Computed values

## BeCo2Si [#123]
r2SCAN results
elastic constant C13: 154.3 GPa
elastic constant C33: 409.8 GPa
elastic constant C44: 164.8 GPa
Poisson's ratio (Hill average): 0.257
longitudinal speed of sound in a polycrystal: 7.857 km/s
transverse speed of sound in a polycrystal: 4.493 km/s

## GeTe [#194]
PBEsol results
elastic constant C13: 44.15 GPa
elastic constant C33: 94.58 GPa
elastic constant C44: 48.83 GPa
Poisson's ratio (Hill average): 0.271
longitudinal speed of sound in a polycrystal: 3.771 km/s
transverse speed of sound in a polycrystal: 2.115 km/s
observed: GeTe (R3m): Poisson's ratio 0.27 (resonant ultrasound spectroscopy at room temperature), longitudinal speed of sound 3437 m/s, transverse speed of sound 1.8 km/s (polycrystal, resonant ultrasound spectroscopy)

## LiYbSe2 [#166]
PBEsol results
elastic constant C13: 23.39 GPa
elastic constant C33: 73.08 GPa
elastic constant C44: 24.00 GPa
Poisson's ratio (Hill average): 0.234
longitudinal speed of sound in a polycrystal: 3.687 km/s
transverse speed of sound in a polycrystal: 2.173 km/s

## As2O3 [#114]
PBEsol results
elastic constant C13: 1.70 GPa
elastic constant C33: 109.3 GPa
elastic constant C44: 8.93 GPa
Poisson's ratio (Hill average): 0.141
longitudinal speed of sound in a polycrystal: 2.693 km/s
transverse speed of sound in a polycrystal: 1.742 km/s
observed: As2O3 (amorphous): Poisson's ratio 0.32

## PtPdAuGa [#99]
PBEsol results
elastic constant C13: 177.8 GPa
elastic constant C33: 230.2 GPa
elastic constant C44: 68.52 GPa
Poisson's ratio (Hill average): 0.385
longitudinal speed of sound in a polycrystal: 4.072 km/s
transverse speed of sound in a polycrystal: 1.761 km/s

## UAs2 [#129]
PBEsol results
elastic constant C13: 59.56 GPa
elastic constant C33: 183.8 GPa
elastic constant C44: 58.59 GPa
largest spin moment on one atom: 1.220 μB
Poisson's ratio (Hill average): 0.260
longitudinal speed of sound in a polycrystal: 4.347 km/s
observed: ordered moment 1.6 μB (for U, 4.2 K)

## MgLuAg2 [P4/mmm]
PBEsol results
elastic constant C13: 64.77 GPa
elastic constant C33: 105.7 GPa
elastic constant C44: 41.35 GPa
Poisson's ratio (Hill average): 0.322
longitudinal speed of sound in a polycrystal: 3.627 km/s
transverse speed of sound in a polycrystal: 1.857 km/s

## Rb2K2MgP2 [R-3m]
PBEsol results
elastic constant C13: 6.45 GPa
elastic constant C33: 36.67 GPa
elastic constant C44: 4.93 GPa
Poisson's ratio (Hill average): 0.301
longitudinal speed of sound in a polycrystal: 3.431 km/s
transverse speed of sound in a polycrystal: 1.831 km/s

## SrGa2 [#191]
PBEsol results
elastic constant C13: 20.95 GPa
elastic constant C33: 67.91 GPa
elastic constant C44: 28.95 GPa
Poisson's ratio (Hill average): 0.207
longitudinal speed of sound in a polycrystal: 4.299 km/s
transverse speed of sound in a polycrystal: 2.613 km/s

## TaAg3 [#187]
HSE06 results
elastic constant C13: 64.28 GPa
elastic constant C33: 188.3 GPa
elastic constant C44: 28.56 GPa
Poisson's ratio (Hill average): 0.346
longitudinal speed of sound in a polycrystal: 3.798 km/s
transverse speed of sound in a polycrystal: 1.845 km/s

## Zr2WAu [#123]
PBEsol results
elastic constant C13: 129.6 GPa
elastic constant C33: 184.9 GPa
elastic constant C44: 56.72 GPa
Poisson's ratio (Hill average): 0.360
longitudinal speed of sound in a polycrystal: 4.251 km/s
transverse speed of sound in a polycrystal: 1.988 km/s

## OsIn3 [P42/mnm]
HSE06 results
elastic constant C13: 76.28 GPa
elastic constant C33: 143.8 GPa
elastic constant C44: 76.94 GPa
Poisson's ratio (Hill average): 0.253
longitudinal speed of sound in a polycrystal: 4.422 km/s
transverse speed of sound in a polycrystal: 2.544 km/s

## IrCo2PdGa4 [R-3m]
PBEsol results
elastic constant C13: 136.7 GPa
elastic constant C33: 300.2 GPa
elastic constant C44: 48.18 GPa
largest spin moment on one atom: 0.682 μB
Poisson's ratio (Hill average): 0.367
longitudinal speed of sound in a polycrystal: 4.858 km/s

## Ba5Se4Te [#87]
r2SCAN results
elastic constant C13: 13.52 GPa
elastic constant C33: 84.93 GPa
elastic constant C44: 15.26 GPa
Poisson's ratio (Hill average): 0.257
longitudinal speed of sound in a polycrystal: 3.665 km/s
transverse speed of sound in a polycrystal: 2.097 km/s

## Mn4Fe3Ni [#139]
rVV10 results
elastic constant C13: 161.2 GPa
elastic constant C33: 257.0 GPa
elastic constant C44: 141.9 GPa
largest spin moment on one atom: 2.431 μB
magnetocrystalline anisotropy (positive for an easy axis): -0.004 meV/atom
magnetocrystalline anisotropy per volume (positive for an easy axis): -0.056 MJ/m³

## Ti2MnFeIr2Al2 [P-4m2]
rVV10 results
elastic constant C13: 144.6 GPa
elastic constant C33: 330.0 GPa
elastic constant C44: 119.8 GPa
largest spin moment on one atom: 0.957 μB
magnetocrystalline anisotropy (positive for an easy axis): -0.016 meV/atom
magnetocrystalline anisotropy per volume (positive for an easy axis): -0.185 MJ/m³